First-principles data

In experiments on MnO2 (P42/mnm), the band gap is 0.26 eV (powder).
Q: What does HSE06 give for ramsdellite manganese dioxide (space group Pnma, orthorhombic)?
A: The calculated minimum direct energy gap is 3.07 eV.

Task: estimate the r2SCAN+rVV10 result for Cs2PtO2 (space group I4/mmm, tetragonal).
Answer: atomic volume 26.9 Å³/atom

Q: What does r2SCAN give for Ti3AsH (space group Cmcm, orthorhombic)?
A: The calculated bandgap energy is 0.00 eV.

Task: estimate the r2SCAN+rVV10 result for Na4BaBi2 (space group R-3m, rhombohedral).
Answer: atomic volume 32.6 Å³/atom

Q: What does PBEsol+DMFT at 600 K with a fixed double counting, paramagnetic give for Cr4FeGaSi2 (space group I4/mcm, tetragonal) (double counting: fixed, kelvin: 600)?
A: The energy gap from paramagnetic DMFT is 0.0 eV, the mass renormalisation factor within DMFT is 1.9, the Sommerfeld coefficient γ per formula unit from DMFT is 67.5 mJ/(mol K²), the maximum single-axis long-lived local moment of the paramagnetic phase from DMFT is 1.1 μB and the highest DMFT-calculated instantaneous local moment along the quantization axis is 2.02 μB.

Task: estimate the r2SCAN result for Li2Lu2FeO5 (space group P21/m) (remark: the magnetic order is undecided).
Answer: maximum atomic magnetic moment μ_max 3.29 μB, saturation magnetization 0.00 T and E(lowest non-FM order) − E(FM) -1 meV per magnetic atom

Experimentally, Re2O5 (tetragonal) has a density of 7 g/cm³.
Q: What does PBE give for Re2O5 (space group C2/c)?
A: The crystallographic density D_x is 9.35 g/cc, the E_hull (compound itself excluded from the hull) is 77 meV/atom, the atomization energy per atom is 5.99 eV atom⁻¹ and the Fermi-level density of states is 0.29 per eV per atom.

Task: estimate the r2SCAN+rVV10 result for KSi2O4I (space group P21/m, monoclinic).
Answer: total magnetic moment per atom 0.00 μ_B/atom

Task: estimate the r2SCAN result for rhenium dinitride (space group P21/c, monoclinic).
Answer: crystallographic density D_x 13.25 g/cc, E_hull (compound itself excluded from the hull) 89 meV/atom, atomization energy per atom 5.67 eV atom⁻¹ and Fermi-level density of states 0.03 per eV per atom

Task: estimate the r2SCAN+U result for KCrF3 (space group I4/mcm).
Answer: total magnetic moment per atom 0.00 μ_B/atom

Q: What does r2SCAN give for Hf2TiCo4NiB2 (space group P4/mbm, tetragonal)?
A: The atomic volume is 11.8 Å³/atom.

Q: What does r2SCAN give for La2MgSb4 (space group P4/nmm)?
A: The formation energy from the elements is -0.92 eV atom⁻¹.

Q: What does r2SCAN+U give for MgMnO2 (space group C2/m, monoclinic)?
A: The total magnetic moment per atom is 0.00 μ_B/atom.

Task: estimate the r2SCAN+rVV10 result for AlGeTe (space group P-3m1).
Answer: total magnetic moment per atom 0.00 μ_B/atom

Task: estimate the r2SCAN+rVV10 result for Cs2NaLuF6 (space group Fm-3m).
Answer: crystallographic density D_x 5.45 g/cc and E_hull (compound itself excluded from the hull) -44 meV/atom

Task: estimate the PBE result for Th2Zn17-type Sm2Zn17 (remark: 4f moments left out).
Answer: total magnetic moment per atom 0.00 μ_B/atom